* ordered Sc0.5Al0.5N in P4/mmm, No. 123, +2% biaxial strain in the (001) plane: GGA-PBE out-of-plane strain ε⊥ for the (001) orientation -1.341 %
* HfTaSe4 in P-6m2, No. 187: PBE+D3(BJ) N(E) within ~0.2 eV of EF 0.524 states/eV per atom, G_Hill 31.85 GPa, polycrystalline Young's modulus (Hill) 77.62 GPa, stiffness matrix element C11 143.9 GPa, stiffness matrix element C12 48.61 GPa, stiffness matrix element C13 8.36 GPa
* ZnCd2SeTe2 in P3m1, No. 156: GGA-PBEsol G_Hill 16.33 GPa, polycrystalline Young's modulus (Hill) 43.84 GPa, stiffness matrix element C11 69.79 GPa, stiffness matrix element C12 34.04 GPa, stiffness matrix element C13 31.92 GPa, stiffness matrix element C33 82.49 GPa
* Fe3Cr3Ge2 in P-6m2, No. 187: MACE-MPA-0 (machine-learned potential) (remark: without LO-TO splitting) highest-frequency Γ mode without LO–TO splitting 247 cm^-1
* CrPtTe4 in P2/m: DFT-LDA N(E) within ~0.2 eV of EF 0.402 states/eV per atom, degree of spin polarisation around EF 19.71 %, largest local magnetic moment (spin contribution) 2.745 Bohr magnetons
* MgSr2B2O6 in C2/m, No. 12: r²SCAN theoretical minimum vertical band gap 5.456 eV; vs measured: optical gap = 7.21 eV (single crystal, UV cut-off edge in transmission)
* CSi5 in P3m1, No. 156: GGA-PBEsol N(E) within ~0.2 eV of EF 0.141 states/eV per atom, G_Hill 55.76 GPa, polycrystalline Young's modulus (Hill) 141.3 GPa, stiffness matrix element C11 153.3 GPa, stiffness matrix element C12 52.87 GPa, stiffness matrix element C13 67.00 GPa
* SnSSe in R3m, No. 160: PBE+D3(BJ) atomic volume 23 Å^3/atom
* NbBiFeLiO6 in Pm, No. 6: WC (remark: doubtful) orientationally averaged effective hole mass (harmonic average) 3.500 m₀
* ScCdInO4 in Imma: r²SCAN orientationally averaged effective hole mass (harmonic average) 2.363 m₀
* WS3 in P4/ncc, No. 130: r²SCAN (remark: doubtful: it includes the strain energy of another functional's geometry) relative total energy (P6/mmm phase taken as zero) -325.3 meV per atom
* Te in P4/mmm, No. 123: PET-MAD-S 1.6 (machine-learned potential) K0 48 GPa; vs measured: Te (P3121): bulk modulus = 23 GPa (298 K, isothermal)